At the DFT (r2SCAN) level, Li2Fe3Ni18B6 (R-3m) shows a volume of 9.7 Å^3/atom.

At the r2SCAN+U level, 2H-YCuO2 (P63/mmc) shows a volume of 15.3 Å^3/atom.

According to DFT (r2SCAN), BaZr₈Te₉ (P-6m2, #187) has a volume of 25.7 Å^3/atom.

At the DFT (r2SCAN) level, Ca₂ErTaO₆ (P2₁/c, #14) shows a volume of 12.9 Å^3/atom.

At the r2SCAN+D4 level, Ra₅Hg₃Sb (Cmmm, #65) shows a volume of 43.0 Å^3/atom.

According to DFT (r2SCAN), MnO2 (Pa-3) has a volume of 8.5 Å^3/atom. Measurements on MnO2 (P42/mnm) find a volume of 9.26 Å³/atom (diffraction).

At the r2SCAN+U level, ordered CaCeAlGe₀.₇₅Si₀.₂₅O₆ (R3, #146) shows a volume of 10.4 Å^3/atom.

At the r2SCAN+rVV10 level, Cs₅Sc₄O₈ (Cmmm, #65) shows a volume of 25.9 Å^3/atom.

According to DFT (r2SCAN), Cu2HgSiSe4 (Pmn21) has a volume of 22.5 Å^3/atom.

At the DFT (r2SCAN) level, Li₂NbNi₉Cu₂Sb₄ (I4/mmm, #139) shows a volume of 14.0 Å^3/atom.

At the r2SCAN+rVV10 level, BaThSbS (P4/nmm, #129) shows a volume of 32.1 Å^3/atom.

At the DFT (r2SCAN) level, ordered LiSn₀.₅Ge₀.₅S₂ (Cm, #8) shows a volume of 21.7 Å^3/atom.

At the DFT (r2SCAN) level, HoAl2 (Fd-3m) shows a volume of 19.8 Å^3/atom.

At the DFT (r2SCAN) level, NaCo₄Be₂As₂ (P4/mmm, #123) shows a volume of 12.8 Å^3/atom.

According to DFT (r2SCAN), GaB₆ (R-3m, #166) has a volume of 9.7 Å^3/atom.

At the r2SCAN+rVV10 level, Nb₂WO₈ (Pmmn, #59) shows a volume of 13.9 Å^3/atom.